Calculated properties

With LDA, we obtain for HfMoZrNbO8 [P2] a mean atomic volume of 13 Å³/atom. With r2SCAN, we obtain for SrNbNi₂Ga₂ [No. 44] (at a pressure of 0.5 GPa) a mean atomic volume of 18 Å³/atom. Calculations on As3Sb [Pm] with r2SCAN (remark: doubtful: it relaxed to a cell whose proportions differ from the given one's by over 8%) yield a mean atomic volume of 25 Å³/atom. Calculations on delta-MoC with PBE yield a mean atomic volume of 10 Å³/atom. With LDA, we obtain for In₄PbTe₃ [No. 140] a mean atomic volume of 29 Å³/atom. With PET-OMat-S (machine-learned potential), we obtain for ordered NiSi₀.₇₅Ge₀.₂₅ [No. 6] ((010) biaxial strain, ε = -1.5%) a mean atomic volume of 12 Å³/atom. Calculations on K₂AgMnF₆ [No. 225] with PBEsol yield a mean atomic volume of 15 Å³/atom. With PBE+U, we obtain for K₂CoF₅ [No. 12] a mean atomic volume of 16 Å³/atom. Experimentally, PbTiO3 (P4mm) has a volume of 12.62 Å³/atom (298 K, diffraction). With LDA, we obtain for cubic PbTiO₃ [No. 221] a mean atomic volume of 12 Å³/atom. In the lab, BaTiO3 (R3m) shows a volume of 12.84 Å³/atom (diffraction). Calculations on rhombohedral BaTiO₃ [No. 160] with SevenNet-l3i5+D3(BJ) (machine-learned potential) yield a mean atomic volume of 13 Å³/atom. Calculations on TiZrS4 [P-3m1] with LDA yield a mean atomic volume of 19 Å³/atom. With MACE-MPA-0+D3(BJ) (machine-learned potential), we obtain for LaScAl₂O₆ [No. 155] a mean atomic volume of 10 Å³/atom. With r2SCAN, we obtain for Ta₂WN₃ [No. 189] a mean atomic volume of 11 Å³/atom. Calculations on ordered Si₀.₁₂₅Ge₀.₈₇₅ [No. 8] (at a pressure of 4 GPa) with r2SCAN yield a mean atomic volume of 21 Å³/atom. Calculations on In₄NP₂As [No. 160] with GFN1-xTB (tight binding) yield a mean atomic volume of 24 Å³/atom. Measurements on unstrained SiC (F-43m) find a volume of 10.35 Å³/atom (diffraction). Calculations on 3C-SiC (+1.2% [110] uniaxial strain) with r2SCAN yield a mean atomic volume of 10 Å³/atom.